DFT results

Q: What does DFT (r2SCAN) give for cubic perovskite BaFeO3?
A: The largest atomic magnetic moment is 3.29 Bohr magnetons, the net magnetization is 0.76 T, the unsigned degree of spin polarisation at EF is 98 % and the energy advantage of parallel spin alignment over the best alternative arrangement is 14 meV per magnetic atom.
Experiment gives it a saturation moment per atom of 0.7 μB (cubic perovskite, powder, in a saturating field, magnetisation).

Task: estimate the r²SCAN+rVV10 result for the (010) surface of Cd3ZnTe4 (Pmn21).
Answer: surface energy σ 0.34 J/m2

Q: What does DFT (r2SCAN) give for the (110) surface of strontium zinc oxide (Sr2ZnO3) (Immm, orthorhombic)?
A: The surface energy σ is 0.77 J/m2.

Task: estimate the r²SCAN, against HSE06's band edges result for substitutional Na on the Ca site in SrCaTiGeO6 (I-4, tetragonal).
Answer: donor level below the CBM 4.09 eV, dopant acceptor ionisation energy from the valence-band edge 0.49 eV and min(ET − EV, EC − ET) for the deepest defect level 0.49 eV